Computed values

V2TiMoO8 (Cmm2, #35), fluorine at the oxygen position (F_O) (site 3 of 4), 1 of 16 replaced by HSE06 -> DOS near EF (about ±0.4 eV) 0.053 states/eV per atom, spin polarisation near the Fermi level 99.86 %, net spin magnetisation per cell 9 μ_B, maximum local spin moment 1.494 μ_B
LaIrPdAs2 (P4/nmm), Sn substituting for As (5-fold site), 1 in 16 by r2SCAN -> substitutional energy 0.56 eV
KScTi2O6(001) (C2/c, #15), film thickness 8.8 Å by WC (remark: doubtful: it includes the strain energy of another functional's geometry) -> γ_surf 0.79 J m⁻²
Mg6Zn2S3O2SeTe2 (Pmm2, #25) by MACE-MPA-0 (machine-learned potential) (remark: doubtful: it relaxed to a cell whose proportions differ from the given one's by over 8%) -> maximum zone-centre vibrational frequency of the computational cell 506.0 cm⁻¹, mixing energy relative to Zn8S3O2SeTe2 and Mg8S3O2SeTe2 in the Pmm2 structure 49.25 meV/atom
double perovskite Sr2ScSbO6(010) (P2_1/c, #14), film thickness 5.7 Å by r2SCAN -> conduction band minimum below the vacuum level 2.11 eV
NaCa3Bi2H (Immm), (100) surface, 4.6 Å film by HSE06 (remark: doubtful: it includes the strain energy of another functional's geometry) -> γ_surf 0.63 J m⁻²
Cu4SnSb (F-43m, #216), neutral tin-on-antimony antisite (SnSb), relative to the pure elements, supercell of 24 atoms by BEEF-vdW (remark: doubtful: it includes the strain energy of another functional's geometry) -> defect formation energy -0.30 eV
Rh2CoCu2Al5 (Amm2, #38) by MACE-MPA-0 (machine-learned potential) -> mean atomic volume 13.0 Å³ per atom
Ir5Sn7 (I4mm, #107) by LDA -> DOS near EF (about ±0.4 eV) 0.394 states/eV per atom
V6GeSb (Pm-3, #200), silicon at the antimony position (Si_Sb), 1 of 4 replaced by PBEsol -> substitutional energy -1.10 eV
HfVO4 (C2/m, #12), aluminum at the vanadium position (Al_V), 1 of 6 replaced by r2SCAN -> net spin magnetisation per cell 4 μ_B, maximum local spin moment 0.795 μ_B
RbCl2F (P4/mmm, #123) by HSE06 -> cell parameter a 3.991 Å, length of lattice vector c 7.014 Å
NaGaTe2 (I-42d, #122), germanium at the gallium position (GeGa), 1 of 8 replaced by r2SCAN -> cell parameter a 7.168 Å, length of lattice vector c 10.64 Å, mean dopant-site bond length (CN = 4) 2.738 Å, relative change in mean atomic volume 1.043 %
KNa2NiO2 (I4/mmm, #139), neutral sodium vacancy defect (VNa), simulation box of 30 atoms by r2SCAN+rVV10 -> net spin magnetisation per cell 6 μ_B, maximum local spin moment 1.005 μ_B
TiRu2NiAlSi (I4mm, #107) by LAK -> DOS near EF (about ±0.4 eV) 0.339 states/eV per atom
CsNiI3 (P6_3/mmc, #194) by HSE06 (remark: not the ground state) -> mean atomic volume 39.9 Å³ per atom [experiment: volume = 36.41 Å³/atom (100 K, diffraction)]